With DFT (PBE), we obtain for Zr₂SrBaO₆ (P4/mmm) a unit-cell edge length a of 4.205 Å, a cell parameter along the c axis of 8.410 Å, a density of 5.621 g/cm3, a mean NN distance of 2.267 Å, a shortest Zr–X distance (X in the first shell) of 2.073 Å and a distance from zirconium to the furthest atom in its first coordination sphere of 2.132 Å.

Calculations on Mn₄Ca₃Ge₄ (I4̄3m) with DFT (PBE) yield a unit-cell edge length a of 7.485 Å.

Calculations on TiSnPb₂O₆ (P4mm) with DFT (PBEsol) yield a unit-cell edge length a of 3.992 Å, a cell parameter along the c axis of 8.174 Å, a density of 8.627 g/cm3 and a mean NN distance of 2.080 Å.

Calculations on Pb₂MoO₅ (dilead molybdate) (C2/m) with DFT (PBEsol) yield a unit-cell edge length a of 14.13 Å, a unit-cell parameter b of 5.778 Å, a cell parameter along the c axis of 7.297 Å, a density of 7.151 g/cm3, a mean NN distance of 1.971 Å and a β angle of the conventional unit cell of 113.0 deg. As measured, it has a = 14.222, b = 5.785, c = 7.326 Å (single crystal, single-crystal X-ray diffraction, on the paper's own axes) and a density of 7.1 g/cm³ (single crystal).

With DFT (PBEsol), we obtain for Ni₃Pd₃FeMn (Pmmm) (at 3 GPa) a unit-cell edge length a of 3.641 Å, a unit-cell parameter b of 3.676 Å, a cell parameter along the c axis of 7.382 Å, a density of 10.19 g/cm3, a mean NN distance of 2.533 Å and a shortest Pd–X distance (X in the first shell) of 2.527 Å.

With DFT (PBEsol), we obtain for In2GaAlN4 (P3m1) (-0.5% biaxial strain in the (0001) plane) a unit-cell edge length a of 3.318 Å, a cell parameter along the c axis of 10.96 Å, a density of 6.075 g/cm3, a mean NN distance of 1.990 Å, a shortest In–X distance (X in the first shell) of 2.095 Å and a distance from indium to the furthest atom in its first coordination sphere of 2.172 Å.

Calculations on Al₄SbPS₃ (P6̄m2) (at 8 GPa) with DFT (PBE) yield a unit-cell edge length a of 7.487 Å, a cell parameter along the c axis of 3.558 Å, a density of 3.431 g/cm3, a mean NN distance of 2.388 Å, a shortest P–X distance (X in the first shell) of 2.288 Å and a distance from phosphorus to the furthest atom in its first coordination sphere of 2.288 Å.

With DFT (PBEsol), we obtain for Sn₂Cu₃Ag₃ (Amm2) (+0.8% biaxial strain in the (001) plane) a unit-cell edge length a of 4.492 Å, a unit-cell parameter b of 5.837 Å, a cell parameter along the c axis of 9.938 Å, a density of 9.580 g/cm3, a mean NN distance of 2.718 Å and a shortest Ag–X distance (X in the first shell) of 2.732 Å.

With DFT (LDA), we obtain for a 2D form of Si₃H a unit-cell edge length a of 3.812 Å, a vertical height h between the lowest and highest atoms of 10.03 Å, a shortest H–X distance (X in the first shell) of 1.507 Å and a distance from hydrogen to the furthest atom in its first coordination sphere of 1.507 Å.

Calculations on CrTeO₆ (P4mm) with DFT (PBEsol) yield a unit-cell edge length a of 5.167 Å, a cell parameter along the c axis of 3.861 Å, a density of 4.441 g/cm3, a mean NN distance of 1.765 Å, a shortest Cr–X distance (X in the first shell) of 1.566 Å and a distance from chromium to the furthest atom in its first coordination sphere of 1.566 Å.

Calculations on Chevrel-phase TlMo₆Se₈ with DFT (r2SCAN) yield a unit-cell edge length a of 9.717 Å, a cell parameter along the c axis of 12.25 Å, a density of 7.019 g/cm3 and a mean NN distance of 2.578 Å.

With DFT (PBEsol), we obtain for WSnO₅ (Amm2) (+1% biaxial strain in the (010) plane) a unit-cell edge length a of 3.846 Å, a unit-cell parameter b of 3.772 Å, a cell parameter along the c axis of 13.69 Å, a density of 6.397 g/cm3, a mean NN distance of 1.905 Å and a shortest O–X distance (X in the first shell) of 1.777 Å.